| crystal | symmetry | case | method | result | measured |
|---|---|---|---|---|---|
| Bi$_3$SbSe$_3$Te$_3$ | - | free-standing 2D crystal | PBEsol | lattice constant a 4.200 Å; lattice constant b 7.288 Å; height between the outermost atoms 7.440 Å | - |
| tetragonal YNi$_2$Si$_2$ | I4/mmm | indium substituting for silicon (InSi), substitution level 1/10 | PBEsol | lattice constant a 3.988 Å; lattice constant c 9.456 Å; mean distance from the doped site to its 5 nearest neighbours 2.536 Å; change in volume per atom 3.337 % | - |
| TaWMoP3 | Cm | C substituting for P (next to 1 Mo, 3 Ta and 2 W), 11.1% C | PBEsol | lattice constant a 8.439 Å; lattice constant b 3.208 Å; lattice constant c 6.428 Å; mean distance from the doped site to its 6 nearest neighbours 2.337 Å; change in volume per atom -2.992 % | - |
| rhombohedral Cs$_2$CdSe$_2$O$_6$ | R-3m | zinc substituting for cadmium (ZnCd), substitution level 1/4 | PBEsol | lattice constant a 5.774 Å; lattice constant c 20.69 Å; mean distance from the doped site to its 6 nearest neighbours 2.175 Å; change in volume per atom -1.770 % | - |
| trigonal In$_3$Ga$_3$As$_5$Sb | P3m1 | - | r2SCAN | lattice constant a 4.217 Å; lattice constant c 20.80 Å | - |
| trigonal InBP$_2$ | P3m1 | silicon substituting for indium (SiIn), Si doping level: 11.1% | PBE | lattice constant a 3.629 Å; lattice constant c 6.306 Å; mean distance from the doped site to its 4 nearest neighbours 2.263 Å; change in volume per atom -2.090 % | - |
| Zr2N2O | - | (001) film, about 8 Å thick (on the ordered crystal's own axes) | PBEsol | lattice constant a 3.108 Å; lattice constant b 8.473 Å; mean distance to the nearest neighbour 2.036 Å; height between the outermost atoms 7.694 Å | - |
| CoPtNi | P3m1 | - | PBEsol | lattice constant a 2.622 Å; lattice constant c 6.193 Å | - |
| Fe2ZrSi2 | I4/mmm | - | PBEsol | lattice constant a 3.807 Å; lattice constant c 9.317 Å; density 6.371 g/cm³; mean distance to the nearest neighbour 2.366 Å; shortest distance between two atoms 2.222 Å | - |
| cubic LiPt$_2$ | Fd-3m | bismuth substituting for lithium (BiLi), Bi doping level: 12.5% | r2SCAN | lattice constant a 7.431 Å; mean distance from the doped site to its 16 nearest neighbours 3.173 Å; change in volume per atom 2.085 % | - |
| K2WO4 | P-1 | - | PBEsol | lattice constant a 6.108 Å; lattice constant b 6.885 Å; lattice constant c 7.530 Å | - |
| hexagonal BN | P-6m2 | - | r2SCAN+rVV10 | lattice constant a 2.502 Å; lattice constant c 6.449 Å; density 2.357 g/cm³; mean distance to the nearest neighbour 1.445 Å; mean distance from B to its 3 nearest neighbours 1.445 Å | a = 2.504, c = 6.661 Å (α, hexagonal); BN (phase not stated): density 2.25 g/cm³ (ceramic, 0 to 5% porosity) |
| WC-type WN | - | molybdenum substituting for tungsten (MoW), substitution level 1/18 | PBEsol | lattice constant a 2.849 Å; lattice constant c 2.872 Å; mean distance from the doped site to its 6 nearest neighbours 2.212 Å; change in volume per atom -0.068 % | - |
| rhombohedral Sb$_2$Te$_3$ | R-3m | - | PBE+D3(BJ) | lattice constant a 4.276 Å; lattice constant c 29.75 Å; density 6.625 g/cm³; mean distance to the nearest neighbour 3.035 Å; mean spacing of the layers 9.916 Å | a = 4.264, c = 30.458 Å (tetradymite, 298 K), density 6.5 g/cm³ (300 K) |
| tetragonal LiMg$_6$MnO$_8$ | P4/mmm | hydrogen substituting for oxygen (HO) (next to 6 Mg), substitution level 1/16 | PBEsol | lattice constant a 4.216 Å; lattice constant c 8.433 Å; mean distance from the doped site to its 6 nearest neighbours 2.191 Å; change in volume per atom 1.429 % | - |
| CsCl-type RuAl | - | arsenic substituting for aluminum (AsAl), substitution level 1/16 | r2SCAN | lattice constant a 2.983 Å; mean distance from the doped site to its 8 nearest neighbours 2.534 Å; change in volume per atom 0.030 % | - |
| rutile VO2 | P42/mnm | - | LDA | lattice constant a 4.534 Å; lattice constant c 2.722 Å; density 4.921 g/cm³; mean distance to the nearest neighbour 1.884 Å; shortest distance between two atoms 1.884 Å | a = 4.549 Å (tetragonal), density 4.65 g/cm³ (tetragonal, theoretical density) |
| rutile CrO$_2$ | - | indium substituting for chromium (InCr), substitution level 1/8 | PBEsol | lattice constant a 4.454 Å; lattice constant c 2.925 Å; mean distance from the doped site to its 6 nearest neighbours 2.088 Å; change in volume per atom 4.037 % | - |
| rhombohedral AgLiCl$_2$ | R-3m | - | PBEsol | lattice constant a 3.720 Å; lattice constant c 18.47 Å; density 4.179 g/cm³; mean distance to the nearest neighbour 2.608 Å; shortest distance between two atoms 2.571 Å | - |
| trigonal In$_2$GaN$_3$ | P3m1 | tin substituting for indium (SnIn) (site 1 of 2), substitution level 1/8 | r2SCAN | lattice constant a 3.429 Å; lattice constant c 8.440 Å; mean distance from the doped site to its 4 nearest neighbours 2.091 Å; change in volume per atom 0.643 % | - |
| orthorhombic ZrO$_2$ | Pca2$_1$ | fluorine substituting for oxygen (FO) (3-fold site), F doping level: 12.5% | PBE | lattice constant a 5.314 Å; lattice constant b 5.143 Å; lattice constant c 5.180 Å; mean distance from the doped site to its 3 nearest neighbours 2.290 Å; change in volume per atom 1.536 % | - |
| BiSbS3 | Cm | - | PBE+D3(BJ) | lattice constant a 14.30 Å; lattice constant b 3.845 Å; lattice constant c 8.824 Å; density 5.859 g/cm³; mean distance to the nearest neighbour 2.579 Å; β of the conventional cell 94.16 ° | - |
| scheelite-type PbWO4 | I41/a | - | PBEsol | lattice constant a 5.465 Å; lattice constant c 11.91 Å; density 8.499 g/cm³; mean distance to the nearest neighbour 1.932 Å; mean distance from W to its 4 nearest neighbours 1.800 Å | a = 5.456, c = 11.992 Å (1 K, diffraction), density 8.46 g/cm³ (given as specific gravity) |
| TaNbC2 | P-6m2 | - | PBEsol | lattice constant a 3.026 Å; lattice constant c 5.712 Å; density 10.92 g/cm³; mean distance to the nearest neighbour 2.254 Å; shortest distance between two atoms 2.252 Å | - |
| layered Li$_2$MnO$_3$ | - | - | LDA | lattice constant a 4.830 Å; lattice constant b 8.351 Å; lattice constant c 4.904 Å | a = 4.938, b = 8.542, c = 5.032 Å (synchrotron powder XRD, on the paper's own axes) |
| corundum-type Ti$_2$O$_3$ | - | - | PBE | lattice constant a 5.103 Å; lattice constant c 14.02 Å; density 4.530 g/cm³; mean distance to the nearest neighbour 2.022 Å; shortest distance between two atoms 2.022 Å | a = 5.149, c = 13.642 Å (corundum, 298 K), density 4.486 g/cm³ (298 K) |
| tetragonal TiCuAl$_4$ | I4/mmm | germanium substituting for aluminum (GeAl), substitution level 1/16 | PBEsol | lattice constant a 6.295 Å; lattice constant c 5.499 Å; mean distance from the doped site to its 6 nearest neighbours 2.655 Å; change in volume per atom -0.705 % | - |
| hexagonal TaTiN$_2$ | P-6 | bismuth substituting for tantalum (BiTa) (3-fold site), Bi doping level: 16.7% | PBEsol | lattice constant a 5.196 Å; lattice constant c 5.642 Å; mean distance from the doped site to its 3 nearest neighbours 2.426 Å; change in volume per atom 2.747 % | - |
| tetragonal In$_4$PbTe$_3$ | I4/mcm | bromine substituting for tellurium (BrTe) (10-fold site), Br doping level: 8.33% | r2SCAN | lattice constant a 8.831 Å; lattice constant c 12.89 Å; mean distance from the doped site to its 10 nearest neighbours 3.548 Å; change in volume per atom 0.084 % | - |
| MnWO4 | P2/c | - | PBEsol | lattice constant a 4.733 Å; lattice constant b 5.712 Å; lattice constant c 4.983 Å; density 7.465 g/cm³; mean distance to the nearest neighbour 1.897 Å; β of the conventional cell 91.16 ° | a = 4.83, b = 5.76, c = 4.994 Å (X-ray diffraction, on the paper's own axes), density 7.2 g/cm³ |
| SiO2 | C2 | - | PBEsol | lattice constant a 6.855 Å; lattice constant b 7.667 Å; lattice constant c 6.768 Å | - |
| tetragonal AgO$_4$I | I-42m | - | PBE | lattice constant a 5.209 Å; lattice constant c 7.576 Å; density 4.828 g/cm³; mean distance to the nearest neighbour 1.911 Å; shortest distance between two atoms 1.811 Å | AgO4I (I41/a): density 5.57 g/cm³ |